hexagonal manganese monoarsenide by OFR2 => calculated bandgap 0.0 eV [observed: band gap 0 eV (metallic, no gap)]
CsAsSe3 (P21) by DD-RSH-CAM with spin-orbit coupling => calculated bandgap 2.5 eV
monoclinic double perovskite barium neodymium niobate (C2/m) by hybrid DFT (HSE06) (remark: 4f levels left out) => calculated bandgap 4.6 eV [observed: Ba2NdNbO6 (C2/m): band gap 3.9 eV (nanostructure, UV-visible absorption)]
BeAl2O4 (Pnma) by hybrid DFT (HSE06) => calculated bandgap 8.3 eV [observed: band gap 9.0 eV (chrysoberyl, single crystal)]
C-type thulium pyrosilicate by hybrid DFT (HSE06) (remark: 4f levels left out) => calculated bandgap 6.6 eV
high-temperature clinoenstatite (MgSiO3) (C2/c) by DD-r²SCANH => calculated bandgap 8.9 eV [observed: MgSiO3 (enstatite, Pbca): band gap 8.8 eV (300 K, normal-incidence specular reflectance)]
yttrium disulfide (YS2) (P2_1/c) by DD-RSH-CAM with spin-orbit coupling => calculated bandgap 1.2 eV
ScGa7N8 (Cm) by hybrid DFT (HSE06) => calculated bandgap 3.4 eV
YPd7Au4 (P-1) by DFT (r2SCAN) => calculated bandgap 0.0 eV
silver indium ditelluride (AgInTe2) (P-4m2) by hybrid DFT (HSE06) => calculated bandgap 0.7 eV [observed: AgInTe2 (chalcopyrite, I-42d): band gap 0.96 eV]
InSbSe3 (Pnma) by DD-RSH-CAM with spin-orbit coupling => calculated bandgap 1.6 eV [observed: band gap 0.92 eV (optical measurement)]
Lu3SbO7 (Cmcm) by hybrid DFT (HSE06) => calculated bandgap 4.7 eV
Mg2In2Se5 (P-3m1) by hybrid DFT (HSE06) => calculated bandgap 1.4 eV
PbSn3O5 (P2_1) by hybrid DFT (HSE06) => calculated bandgap 0.2 eV
KN3O4 (P21/c) by hybrid DFT (HSE06) => calculated bandgap 4.5 eV
MgGeBr4 (P2/m) by hybrid DFT (HSE06) => calculated bandgap 3.5 eV